First-principles data

Calculations on ZrSiC2 [P63mc] with PET-OMAD-S (machine-learned potential) yield a bulk modulus B_0 of 161 GPa. With MACE-MPA-0 (machine-learned potential), we obtain for MgSnO2 [P3m1] a ΔE_f of -1.9 eV/atom. Calculations on GaSc3O6 [R3] with PBE0 yield a calculated band gap of 6.9 eV. With PBEsol, we obtain for the iron nickel boride FeNiB2 [I-4m2] a density ρ of 7.256 g cm⁻³, an average nearest-neighbor distance ⟨d_NN⟩ of 1.939 angstrom, a lattice parameter a of 2.926 angstrom, a c of 14.55 angstrom and an average distance from the Ni site to its 7 nearest neighbors of 2.152 angstrom. With r2SCAN+SOC, we obtain for Li13Ge5 [P-3m1] a mean density of states in a window of roughly ±0.4 eV centred on E_F of 0.161 states/eV per atom. Calculations on zinc-blende niobium mononitride with r2SCAN yield a volume per atom of 13 A^3/atom. Experiment gives NbN (Fm-3m) a volume of 10.52 Å³/atom (diffraction). Calculations on the manganese bismuth vanadium oxide MnBiVO5 [P-1] with PBE+U yield a highest spin moment of any atom of 4.600 Bohr magnetons. Calculations on Ta2O5 [Pmmn] with HSE06@PBE yield a calculated band gap of 4.0 eV. Experimentally, Ta2O5 (Amm2) has a band gap of 4.0 eV (powder, diffuse reflectance). With PET-OMat-S (machine-learned potential), we obtain for magnesium germanium nitride [P3m1] a G_VRH of 71.47 GPa, an aggregate Young's modulus Y (VRH) of 180.2 GPa, a single-crystal elastic constant C11 of 229.3 GPa, a single-crystal elastic constant C12 of 89.67 GPa, a single-crystal elastic constant C13 of 51.40 GPa and a single-crystal elastic constant C33 of 285.5 GPa. With PBE, we obtain for Al2B3N5 [Cm] (-1.5% biaxial strain in the (001) plane) a d_max from N to its first coordination shell of 1.491 angstrom and a lattice strain Δd/d_0 of the (001) planes of 0.400 %. Calculations on byströmite (magnesium antimonate) (+3% biaxial strain parallel to (001)) with PBE yield a lattice strain Δd/d_0 of the (001) planes of -1.517 %. Calculations on a sheet of CdBr2 with r2SCAN yield a mean 2D Young's modulus of 26.14 N/m. Calculations on In4GaP4As [Cm] (+2% biaxial strain in the (001) plane) with PBE yield a hole eff. mass (directional harmonic avg.) of 0.090 m_0. With GFN1-xTB (tight binding), we obtain for elemental silver [I4/mmm] an energy relative to the face-centred cubic (fcc) structure of 34.16 meV per atom. Calculations on Mg2SnSiO6 [R3] with MACE-MPA-0 (machine-learned potential) yield a bulk modulus B_0 of 155 GPa. With revTPSS, we obtain for cubic perovskite CaSnO3 [Pm-3m] a calculated smallest direct gap of 2.610 eV. With LDA, we obtain for Bi2SbS3 [P3m1] a G_VRH of 26.26 GPa, an aggregate Young's modulus Y (VRH) of 66.92 GPa, a single-crystal elastic constant C11 of 99.10 GPa, a single-crystal elastic constant C12 of 38.58 GPa, a single-crystal elastic constant C13 of 33.82 GPa and a single-crystal elastic constant C33 of 55.35 GPa. With r2SCAN+rVV10, we obtain for the barium zirconium ruthenium oxide Ba2ZrRuO6 [P4/mmm] (at the lattice parameters of Sr2ZrRuO6) a net magnetic moment μ of 0.2 μB/atom. Calculations on palladium selenate [C2/c] (under +1.2% shear between [100] and [010]) with PBE0@PBE yield a calculated band gap of 3.9 eV. Calculations on Ti2Si3C3Sn2 [R3m] with PBEsol (remark: doubtful: it includes the strain energy of another functional's geometry) yield a ΔE_f of 0.3 eV/atom. Calculations on HgPbSTe [R3m] with LDA yield an electron effective mass of 0.12 m_0. With SevenNet-l3i5 (machine-learned potential), we obtain for B2AlAs3 [Imm2] a volume per atom of 16 A^3/atom. Calculations on silver zinc tin sulfide [I-42m] (+2.4% biaxial strain parallel to (100)) with PBEsol yield a c of 12.17 angstrom, a density ρ of 4.882 g cm⁻³, an average nearest-neighbor distance ⟨d_NN⟩ of 2.401 angstrom, a min. Zn–1NN distance of 2.349 angstrom, a d_max from Zn to its first coordination shell of 2.349 angstrom and a lattice strain Δd/d_0 of the (100) planes of -3.742 %. Measurements on unstrained Ag2ZnSnS4 (pirquitasite, I-4) find a density of 4.822 g/cm³ (calculated from X-ray cell, X-ray diffraction). Measurements on unstrained Ag2ZnSnS4 (pirquitasite, stannite type, I-42m) find a = 5.786, c = 10.829 Å. With r2SCAN, we obtain for intermetallic W7Re [C2/m] a ΔE_f of 0.0 eV/atom. With HSE06, we obtain for a sheet of Mo2SSe3 (uniaxial strain of +1% parallel to the shortest primitive vector) a calculated smallest direct gap of 1.958 eV. With RPBE+SOC, we obtain for zinc-blende SnGe (remark: doubtful) a mean density of states in a window of roughly ±0.2 eV centred on E_F of 0.032 states/eV per atom. With r2SCAN, we obtain for the cadmium zinc tin oxide CdZnSn2O6 [R3] (uniaxial strain ∥ [11-20]: -1%) a c of 14.51 angstrom, a density ρ of 6.958 g cm⁻³, an average nearest-neighbor distance ⟨d_NN⟩ of 2.060 angstrom, a min. Sn–1NN distance of 2.031 angstrom, a d_max from Sn to its first coordination shell of 2.139 angstrom and an avg. transverse strain ε_T of 0.380 %. With HSE06@PBE, we obtain for Ga3Al3As5Sb [Cm] (+2% biaxial strain in the (001) plane, other dimensions held) a calculated smallest direct gap of 1.075 eV. With PBEsol, we obtain for sodium tantalum oxide [R3c] (remark: without LO-TO splitting) an ω_max(Γ) of 943 1/cm. Calculations on hafnium orthosilicate [I41md] (at a pressure of 20 GPa) with r2SCAN yield a lattice parameter a of 6.199 angstrom, a c of 5.885 angstrom, a density ρ of 7.946 g cm⁻³, an average nearest-neighbor distance ⟨d_NN⟩ of 1.771 angstrom, a min. Si–1NN distance of 1.697 angstrom and a d_max from Si to its first coordination shell of 1.894 angstrom. In experiments on HfSiO4 (hafnon (zircon type), I41/amd) at ambient pressure, the density is 6.97 g/cm³. Calculations on SnGeSeTe [R3m] (+0.5% biaxial strain in the (11-20) plane) with PBE0@PBE yield a calculated smallest direct gap of 1.115 eV. With HSE06@PBE, we obtain for 2H-gallium(II) sulfide (initial structure: P63/mmc) a calculated smallest direct gap of 2.558 eV. When GaS (P63/mmc) is measured, the smallest direct gap is 3.1 eV (hexagonal layered).